{"compound": "LiBC₂O₆", "space_group": "Pnn2, orthorhombic", "method": "PBE0", "net magnetic moment [μB/atom]": 0.0}
{"compound": "NiCs₃GeO₅", "space_group": "P-1, triclinic", "method": "r2SCAN+U", "remark": "the magnetic order is undecided", "net magnetic moment [μB/atom]": 0.1}
{"compound": "Sr10Mn7Re8O44", "space_group": "P-3", "method": "r2SCAN+U", "remark": "the magnetic order is undecided", "net magnetic moment [μB/atom]": 0.2}
{"compound": "AlOI", "space_group": "Pmmn, orthorhombic", "method": "rev-vdW-DF2", "net magnetic moment [μB/atom]": 0.0}
{"compound": "Cu₃Sr₂O₄Cl₂", "space_group": "I4/mmm, tetragonal", "method": "r2SCAN meta-GGA", "remark": "the magnetic order is undecided", "net magnetic moment [μB/atom]": 0.1}
{"compound": "Al₂Ag₆Si₂O₉", "space_group": "P-1, triclinic", "method": "r2SCAN meta-GGA", "net magnetic moment [μB/atom]": 0.0}
{"compound": "YZrCl7", "space_group": "R3", "method": "r2SCAN+D4", "net magnetic moment [μB/atom]": 0.0}
{"compound": "Ag2TeBr6", "space_group": "R-3", "method": "r2SCAN+D4", "net magnetic moment [μB/atom]": 0.0}
{"compound": "Au₂Lu₇Te₂", "space_group": "Imm2, orthorhombic", "method": "DFT (PBE)", "net magnetic moment [μB/atom]": 0.0}
{"compound": "Ni2VSi", "space_group": "I4/mmm", "method": "r2SCAN meta-GGA", "net magnetic moment [μB/atom]": 0.0}
{"compound": "Pt₂IrCe", "space_group": "P4/mmm, tetragonal", "method": "r2SCAN meta-GGA", "net magnetic moment [μB/atom]": 0.0}
{"compound": "ReMnBa₂O₆", "space_group": "R-3m, rhombohedral", "method": "PBE+U", "net magnetic moment [μB/atom]": 0.4, "experimental value": "ReMnBa2O6 (Fm-3m): saturation moment per atom = 0.391 μB"}
{"compound": "RaB2C2", "space_group": "P4/mbm", "method": "r2SCAN meta-GGA", "net magnetic moment [μB/atom]": 0.0}
{"compound": "CsNaRh4As4", "space_group": "P4/mmm", "method": "r2SCAN meta-GGA", "net magnetic moment [μB/atom]": 0.0}
{"compound": "ordered AgInTe₁.₅S₀.₅", "space_group": "C2, monoclinic", "method": "HSE06 hybrid DFT", "net magnetic moment [μB/atom]": 0.0}
{"compound": "V₂Ta₂Na₂O₁₁", "space_group": "R-3m, rhombohedral", "method": "r2SCAN+U", "net magnetic moment [μB/atom]": 0.0}
{"compound": "Fe₅Li₉O₁₄", "space_group": "C2, monoclinic", "method": "r2SCAN+U", "net magnetic moment [μB/atom]": 0.0}
{"compound": "Ru₂LaBa₃O₉", "space_group": "P6₃/mmc, hexagonal", "method": "r2SCAN meta-GGA", "net magnetic moment [μB/atom]": 0.0}
{"compound": "Hg₆Ge₃Se₁₁", "space_group": "P1, triclinic", "method": "r2SCAN meta-GGA", "net magnetic moment [μB/atom]": 0.0}
{"compound": "MnCN₂", "space_group": "Fdd2, orthorhombic", "method": "r2SCAN meta-GGA", "net magnetic moment [μB/atom]": 0.0}
{"compound": "GaCuKF₆", "space_group": "P4/nmm, tetragonal", "method": "r2SCAN+rVV10", "net magnetic moment [μB/atom]": 0.0}
{"compound": "Fe₂SrSi₂O₈", "space_group": "P1, triclinic", "method": "r2SCAN+U", "net magnetic moment [μB/atom]": 0.0}
{"compound": "Ag₇Ti₂Li₁₀", "space_group": "I4/mmm, tetragonal", "method": "r2SCAN meta-GGA", "net magnetic moment [μB/atom]": 0.0}
{"compound": "Mn₃Cs₂Se₄", "space_group": "Ibam, orthorhombic", "method": "r2SCAN meta-GGA", "net magnetic moment [μB/atom]": 0.0}